{"formula": "Ru6PtNi2", "sg": "P-3m1", "xc": "LDA (VWN)", "density of states N(E) averaged over approximately E_F ± 0.2 eV [states/eV per atom]": 1.282}
{"formula": "CO2", "sg": "P42/mnm", "xc": "HSE06+D3", "calculated smallest direct gap [eV]": 8.736, "relative total energy (Pnma phase taken as zero) [meV atom⁻¹]": -4.53}
{"formula": "Y2TaN3O", "sg": "Immm", "case": "under 10 GPa", "xc": "HSE06", "cell volume per atom [Å3/atom]": 13}
{"formula": "V3Pd2Pt", "sg": "P4/mmm", "xc": "PBEsol", "K_0 [GPa]": 237}
{"formula": "WSnTe4", "sg": "Cm", "xc": "rVV10", "cell volume per atom [Å3/atom]": 29}
{"formula": "MnAu3Ga", "sg": "P21/m", "case": "NM calculation", "xc": "r²SCAN", "density of states N(E) averaged over approximately E_F ± 0.2 eV [states/eV per atom]": 1.147}
{"formula": "BiAs2InSe2Te4", "sg": "Pm", "xc": "rev-vdW-DF2", "cell volume per atom [Å3/atom]": 29}
{"formula": "ZrV2NiSi2", "sg": "R-3m", "xc": "r²SCAN", "density of states N(E) averaged over approximately E_F ± 0.2 eV [states/eV per atom]": 0.787}
{"formula": "PtSbS", "sg": "P213", "case": "under 6 GPa", "xc": "MS-PBEl", "cell volume per atom [Å3/atom]": 19}
{"formula": "TiCoGe", "sg": "P-62m", "case": "+1.6% uniaxial strain along [0001], other dimensions held", "xc": "PBEsol", "density of states N(E) averaged over approximately E_F ± 0.2 eV [states/eV per atom]": 0.802, "spin polarization near the Fermi level [%]": 2.74, "largest local magnetic moment (spin contribution) [Bohr magnetons]": 0.059, "strain energy [meV atom⁻¹]": 2.744, "σ (uniaxial, tension positive) [GPa]": 4.304}
{"formula": "Pb2ZrSnO6", "sg": "Pmm2", "xc": "PBEsol", "remark": "doubtful", "directional harmonic mean hole mass ⟨1/m_h*⟩⁻¹ [mₑ]": 1.016}
{"formula": "Co2AgSn4", "sg": "R-3m", "xc": "HSE06", "cell volume per atom [Å3/atom]": 19}
{"formula": "GeSi2O6", "sg": "C222", "case": "(001) biaxial strain, ε = -1.6%", "xc": "mBJ", "calculated smallest direct gap [eV]": 7.289}
{"formula": "Ir", "case": "(110) biaxial strain, ε = +1.5%", "xc": "optB88-vdW", "cell volume per atom [Å3/atom]": 15, "observed": "unstrained Ir (Fm-3m): volume = 14.15 Å³/atom (diffraction)"}
{"formula": "B2PAs", "sg": "I-42d", "case": "+1.6% axial strain along [001] at fixed cross-section", "xc": "r²SCAN", "calculated smallest direct gap [eV]": 1.702}
{"formula": "CuPS3", "sg": "P42/mnm", "case": "under 3 GPa", "xc": "HSE06", "dilatation ΔV/V [%]": -10.17}
{"formula": "YCu2Si", "sg": "Cmcm", "xc": "PET-OMAD-S (machine-learned potential)", "lowest optical phonon frequency at Γ (imaginary shown as negative) [cm-1]": 79.85}
{"formula": "Rb2K2ZnP2", "sg": "R-3m", "case": "+3.6% [1-100] uniaxial strain", "xc": "RS-DDH", "calculated energy band gap [eV]": 1.8}
{"formula": "BaSrAgBi", "sg": "F-43m", "case": "(111) biaxial strain, ε = -1%", "xc": "PBEsol", "strain energy [meV atom⁻¹]": 1.433, "half-trace of the in-plane stress tensor (compression negative) [GPa]": -0.636}
{"formula": "ordered ScIn0.8Ga0.2", "sg": "P4/mmm", "xc": "PET-OMAD-S (machine-learned potential)", "cell volume per atom [Å3/atom]": 21}
{"formula": "NaLi2LaBi2", "sg": "P-3m1", "xc": "r²SCAN", "elastic constant C13 [GPa]": 18.25, "elastic constant C33 [GPa]": 65.31, "elastic constant C44 [GPa]": 31.71, "Poisson's ratio (Voigt–Reuss–Hill average)": 0.182, "polycrystalline longitudinal sound velocity [km s⁻¹]": 3.495, "transverse sound velocity v_t of the polycrystalline aggregate [km s⁻¹]": 2.180}
{"formula": "HfTa2Se4", "sg": "C2/m", "xc": "PBEsol", "density of states N(E) averaged over approximately E_F ± 0.2 eV [states/eV per atom]": 0.650}
{"formula": "ordered LuSe0.8S0.2", "sg": "I4/mmm", "xc": "r2SCAN+D4+SOC", "remark": "doubtful: it includes the strain energy of another functional's geometry", "formation energy per atom [eV atom⁻¹]": -1.9}
{"formula": "C7H7NO2S4", "sg": "P21/c", "case": "under 1 GPa", "xc": "PBEsol+D3(BJ)", "calculated energy band gap [eV]": 1.2}
{"formula": "FrKMnF5", "sg": "Pmmm", "case": "+1.8% shear strain between [001] and [100]", "xc": "HSE06", "remark": "doubtful", "average electron effective mass [mₑ]": 8.30}
{"formula": "delafossite AgInO2", "sg": "R-3m", "xc": "r2SCAN50", "calculated energy band gap [eV]": 4.7, "observed": "band gap = 2.05 eV (3-layer polytype, powder, diffuse reflectance)"}
{"formula": "tetragonal CaTiO3", "sg": "I4/mcm", "case": "+2.4% [100] uniaxial strain", "xc": "LDA", "remark": "doubtful", "directional harmonic mean hole mass ⟨1/m_h*⟩⁻¹ [mₑ]": 1.889}
{"formula": "Cs2SrClI3", "sg": "Immm", "xc": "PBEsol", "lowest optical phonon frequency at Γ (imaginary shown as negative) [cm-1]": -30.51}
{"formula": "Na2LiNiH6", "sg": "Fm-3m", "case": "under 3 GPa", "xc": "r²SCAN", "calculated energy band gap [eV]": 0.0}
{"formula": "Ta4OsFe3", "sg": "P4/mmm", "xc": "r²SCAN", "ρ [g cm⁻³]": 15.09, "average nearest-neighbor distance [Å]": 2.675, "unit-cell parameter a [Å]": 4.383, "cell length c [Å]": 6.199, "mean distance between the osmium site and the 8 closest atoms [Å]": 2.702}
{"formula": "Sc6Zn5In", "sg": "Cmmm", "xc": "PET-MAD-S 1.6 (machine-learned potential)", "remark": "without LO-TO splitting", "highest-frequency Γ mode without LO–TO splitting [cm-1]": 237}
{"formula": "Cs2SeS2", "sg": "Cmc21", "case": "-3% axial strain along [001] at fixed cross-section", "xc": "SOGGA11", "remark": "doubtful: it relaxed to a cell whose proportions differ from the given one's by over 8%", "strain energy [meV atom⁻¹]": 2.248, "σ (uniaxial, tension positive) [GPa]": -0.301}